Calculated properties

Ga2YN3 (P-3m1) was studied in LDA, where its hole effective mass mh* harmonically averaged over directions equals 0.704 m₀. Within revPBE, CSi2O6 (C2) is found to have a hole effective mass mh* harmonically averaged over directions of 2.829 m₀. Within r²SCAN, Pb3HgS4 (P3m1) is found to have a hole effective mass mh* harmonically averaged over directions of 0.694 m₀. Within PBE+D3(BJ), niningerite (magnesium sulfide) (+2.25% biaxial strain parallel to (111)) is found to have a hole effective mass mh* harmonically averaged over directions of 0.491 m₀, a ΔE vs. the undeformed cell of 9.004 meV per atom and an average of the two in-plane principal stresses (tension taken as positive) of 3.660 GPa. Within GGA-PBE, MgBeSe2 (P63mc) is found to have a hole effective mass mh* harmonically averaged over directions of 0.544 m₀, a polycrystalline shear modulus in the Voigt-Reuss-Hill approximation of 24.70 GPa, a VRH-averaged elastic modulus E of 64.48 GPa, a single-crystal elastic constant C11 of 86.42 GPa and a single-crystal elastic constant C12 of 37.00 GPa. Within RPBE, Ge2HfTiO6 (I4mm) is found to have a hole effective mass mh* harmonically averaged over directions of 0.648 m₀. Within GGA-PBEsol, Cd3MgO4 (P-43m) (remark: doubtful) is found to have a hole effective mass mh* harmonically averaged over directions of 2.401 m₀. HfSiC2 (P63mc) was studied in r²SCAN, where its hole effective mass mh* harmonically averaged over directions equals 0.470 m₀. Li2TaNbO6 (R-3) (+1.6% biaxial strain in the (0001) plane) was studied in GGA-PBEsol (remark: doubtful), where its hole effective mass mh* harmonically averaged over directions equals 1.748 m₀. Within GGA-PBEsol, Al2GaInO6 (Cm) is found to have a hole effective mass mh* harmonically averaged over directions of 3.550 m₀. Within r2SCAN+D3(BJ), AlBN2 (Pmm2) (under 1.5 GPa pressure) (remark: doubtful) is found to have a hole effective mass mh* harmonically averaged over directions of 1.106 m₀. Within optB88-vdW, NbScBa2O6 (P4/mmm) (-2% biaxial strain parallel to (001)) (remark: doubtful) is found to have a hole effective mass mh* harmonically averaged over directions of 1.645 m₀. Within LDA, γ-stannous fluoride is found to have a hole effective mass mh* harmonically averaged over directions of 1.840 m₀. ScYAl2O6 (I-42m) was studied in GGA-PBEsol, where its hole effective mass mh* harmonically averaged over directions equals 1.043 m₀. TiZrBa2O6 (P4/mmm) (ε = +1% along [001], all other strain components zero) was studied in GGA-PBEsol (remark: doubtful), where its hole effective mass mh* harmonically averaged over directions equals 1.169 m₀. Within GLLB-SC, zinc-blende GeC (F-43m) (+1% biaxial strain in the (001) plane) is found to have a hole effective mass mh* harmonically averaged over directions of 0.334 m₀. Within GGA-PBEsol, an atomically thin sheet of Zr2SSe3 (remark: doubtful) is found to have a hole effective mass mh* harmonically averaged over directions of 1.307 m₀. Within r2SCAN+D3(BJ), antimony telluroiodide (SbTeI) (P21/c) (remark: doubtful) is found to have a hole effective mass mh* harmonically averaged over directions of 0.571 m₀. InScYN3 (P3m1) was studied in r2SCAN+rVV10 (remark: doubtful), where its hole effective mass mh* harmonically averaged over directions equals 0.433 m₀. PbGe3Si2N8 (Pm) (ε_[010] = -1.2%, uniaxial) was studied in GGA-PBE (remark: doubtful), where its hole effective mass mh* harmonically averaged over directions equals 2.031 m₀. SrBaAsI (R3m) was studied in GGA-PBEsol (remark: doubtful), where its hole effective mass mh* harmonically averaged over directions equals 0.633 m₀. Within GFN1-xTB (tight binding), a sheet of Mo2SSe3 (-1.6% biaxial strain in its plane) (remark: doubtful) is found to have a hole effective mass mh* harmonically averaged over directions of 1.111 m₀. Within PBE+D3(BJ), NbCl2Br2 (Cm) (remark: doubtful) is found to have a hole effective mass mh* harmonically averaged over directions of 8.486 m₀. TiHfS4 (P-3m1) (ε = +2.4% along [0001], all other strain components zero) was studied in PBE+D3(BJ) (remark: doubtful: the gap is so narrow that the bands may be inverted), where its hole effective mass mh* harmonically averaged over directions equals 0.282 m₀. Within GGA-PBE, AlIn3P4 (Amm2) (ε_[010] = -1%, uniaxial) is found to have a hole effective mass mh* harmonically averaged over directions of 0.190 m₀, a ΔE vs. the undeformed cell of 0.736 meV per atom and a uniaxial stress (tension positive) of -0.936 GPa. AlGa2LuO6 (R3) was studied in optB88-vdW, where its hole effective mass mh* harmonically averaged over directions equals 1.964 m₀. Within GFN1-xTB (tight binding), GeSi5 (Imm2) (+2.4% shear strain between [100] and [001]) is found to have a hole effective mass mh* harmonically averaged over directions of 0.290 m₀, a ΔE vs. the undeformed cell of 2.180 meV per atom and a shear stress component of 1.303 GPa. Within optB86b-vdW, ZnHgSiSe2S2 (P-4) (-3% biaxial strain parallel to (110)) is found to have a hole effective mass mh* harmonically averaged over directions of 0.557 m₀. ZnCsAs3O6 (R3) was studied in LDA (remark: doubtful), where its hole effective mass mh* harmonically averaged over directions equals 1.311 m₀. Within r²SCAN, CdPbSe2 (R-3m) (under 1 GPa pressure) is found to have a hole effective mass mh* harmonically averaged over directions of 0.472 m₀. wurtzite indium phosphide (-1% biaxial strain parallel to (11-20)) was studied in mBJ, where its hole effective mass mh* harmonically averaged over directions equals 0.309 m₀. As measured, InP (P63mc) has a hole mass of 0.25 m_e (nanostructure, in the basal plane, magneto-photoluminescence up to 29 T). Within LDA, zinc metasilicate (ZnSiO3) (C2/m) (ε_[010] = +1%, uniaxial) is found to have a hole effective mass mh* harmonically averaged over directions of 1.838 m₀, a ΔE vs. the undeformed cell of 0.924 meV per atom and a uniaxial stress (tension positive) of 3.197 GPa.